DFT results

With r²SCAN, we obtain for NiFe [P2/m] a D(E) averaged from about 0.4 eV below to about 0.4 eV above E$_{F}$ of 0.757 states/eV per atom, a spin polarization ratio near the Fermi energy of -62.33 % and a largest on-site spin moment of 2.967 Bohr magnetons. Experiment gives NiFe (alloy, Fm-3m) an ordered moment of 2.6 μB (for Fe, neutron diffuse scattering).
With r²SCAN, we obtain for a neutral La interstitial in La9In3N2 [P-3m1] (28-atom cell) a D(E) averaged from about 0.4 eV below to about 0.4 eV above E$_{F}$ of 0.841 states/eV per atom.
Calculations on calcium metastannate (CaSnO$_{3}$) [No. 148] with PBE0 yield a calculated largest gap near E$_{F}$ of 5.521 eV and a calculated occupied-unoccupied gap of 5.521 eV. As measured, CaSnO3 (R-3) has a band gap of 4.4 eV (powder, optical absorption).
Calculations on a (100)-oriented surface of LaPtGa$_{3}$ [No. 107] (6.5 Å thick film) with r²SCAN yield a mean nearest-neighbour (NN) spacing of 2.650 angstrom, a film thickness t from the outermost nuclear positions of 4.652 angstrom and a min. internuclear distance of 2.465 angstrom.
With r²SCAN+SOC, we obtain for a (010)-oriented surface of HfIrAl$_{2}$ [No. 63] (14.3 Å thick film) a D(E) averaged from about 0.2 eV below to about 0.2 eV above E$_{F}$ of 0.351 states/eV per atom.
Calculations on neutral interstitial oxygen in Sc$_{2}$Ru$_{3}$Ni [No. 166] (24 atoms per supercell, pure elements as reference) with OFR2 (remark: doubtful: it includes the strain energy of another functional's geometry) yield an E$_{form}$ of -1.71 eV.
With HSE, we obtain for Pb$_{3}$Hg$_{3}$SeTe$_{5}$ [No. 8] a calculated band gap E$_{g}$ of 1.04 eV.
With HSE, we obtain for a (10$\bar{1}$0)-oriented surface of Cs$_{3}$F$_{2}$Cl [No. 164] (15.2 Å thick film) an E$_{vac}$ − E$_{CBM}$ of 1.03 eV.